First-principles data

According to PBE+D3(BJ), a free-standing 2D crystal of Ga2TeSe (P63mc) (1 layer) (remark: doubtful) has an E_vac − E_CBM of 3.8 eV.
According to PBE+D3, the cadmium oxide (110) surface (F-43m) (10.9 Å film) has a surface formation energy of 1.1 J m-2. Experiment gives CdO (Fm-3m) a mean surface energy of 0.5 J/m² (rough surface enthalpy from heat of dissolution of powder, heat of solution calorimetry).
At the PET-OMat-S+D3(BJ) (machine-learned potential) level, a free-standing 2D crystal of TiPBr (P3m1) (1 layer) shows a ΔEf of -0.8 eV atom⁻¹.
According to PBEsol+D3, the Al2NP (11-20) surface (P3m1) (6.9 Å film) has an E_vac − E_CBM of 3.8 eV.
According to HSE06@PBE, the zirconium silicate (110) surface (F-43m) (11.7 Å film) has a theoretical band gap of 3.0 eV. In experiments on bulk ZrSiO4 (phase not stated), the band gap is 6.5 eV.
According to HSE06@PBE, the SrBaCl4 (101) surface (P4/mmm) (16.3 Å film) has an E_vac − E_CBM of 1.6 eV.
According to DFT-PBE, Mg7GeN6 (Ibam) has a mass per unit volume of 3.215 g/cm3, an average nearest-neighbor distance of 2.023 angstrom, a unit-cell edge length a of 5.520 angstrom, a length of lattice vector b of 10.44 angstrom, a lattice parameter c of 11.71 angstrom and a mean Ge–neighbor distance (4 nearest neighbors) of 1.872 angstrom.
At the DFT (LDA) level, a free-standing 2D crystal of aluminum nitride shows an E_vac − E_CBM of 2.7 eV.
According to HSE06@PBE, the (10-11) surface of α-Ga2O3 (R-3c) (4.1 Å film) has an E_vac − E_CBM of 4.4 eV. In experiments on Ga2O3 (C2/m), the electron affinity is 4 eV (approximate).
At the DFT-PBEsol level, a neutral P vacancy in Al2PAs (R3m) (under -1% of biaxial strain in the (0001) plane ({111} on the underlying cubic axes), 28-atom cell) shows a net spin magnetisation per cell of 0.997 Bohr magnetons and a maximum site-projected spin moment of 0.047 Bohr magnetons.
According to DFT-PBEsol, the iron platinum (11-20) surface (R-3m) (8.1 Å film) has a surface formation energy of 2.3 J m-2.
According to EAM (force field), Al3CuTi (P3m1) has an elastic modulus C11 of 37.06 GPa, an elastic modulus C12 of 78.45 GPa, an elastic modulus C13 of 48.93 GPa, an elastic modulus C33 of 105.2 GPa and an elastic modulus C44 of 4.84 GPa.
According to HSE06@PBE, the zinc-blende gallium phosphide (110) surface (11.5 Å film) has a theoretical direct gap Eg,dir of 2.444 eV. Measurements on bulk GaP (F-43m) find a smallest direct gap of 2.74 eV.
According to rev-vdW-DF2, a sheet of PtTe (R-3m) (2 layers) has a work function Φ of 4.8 eV.
At the rSCAN level, a free-standing 2D crystal of Mo2SeS3 shows a theoretical band gap of 1.9 eV.
According to DFT-r2SCAN, the CsCl-type CdAg (110) surface (4.7 Å film) has a work function Φ of 4.1 eV.
According to DFT-PBEsol, VTiHfWO8 (P2) has a D(E) averaged from about 0.4 eV below to about 0.4 eV above EF of 0.521 states/eV per atom, a spin polarization ratio near the Fermi energy of 61.47 % and a maximum site-projected spin moment of 1.836 Bohr magnetons.
At the DFT-PBE level, the Ta3CN2 (010) surface (Amm2) (4.6 Å film) shows a work function Φ of 4.0 eV.
At the rev-vdW-DF2 level, a neutral vacant Se site (site 1 of 4) in W2NbTaSe8 (Pmm2) (24-atom cell, from the pure elements) shows a formation enthalpy of 2.5 eV.
According to DFT-r2SCAN, the (11-20) surface of Li2FCl (P3m1) (14.2 Å film) has an E_vac − E_CBM of 1.5 eV.
According to DFT-PBEsol, the bronze-phase titanium dioxide (001) surface (12.5 Å film) has an ionization potential (IP) of 7.0 eV. Experiment gives TiO2 (P42/mnm) an ionisation energy of 7.36 eV (single crystal, (001) face, photoelectron spectroscopy).
At the HSE03 level, HfSeS (P2/m) (remark: doubtful: it includes the strain energy of another functional's geometry) shows a mixing energy relative to HfS2 and HfSe2 in the P-3m1 structure of 2.707 meV atom⁻¹.
According to DFT-HSE06, a vanadium-on-W substitution (site 1 of 2) in WSnO5 (Pm) (1 in 4) has a theoretical largest eigenvalue gap in the neighborhood of the Fermi level of 2.121 eV and a theoretical gap between the highest occupied and lowest unoccupied levels of 0.000 eV.
At the PET-OMat-S (machine-learned potential) level, the L12 Rh3Hf (111) surface (4.5 Å film) shows a surface formation energy of 2.0 J m-2.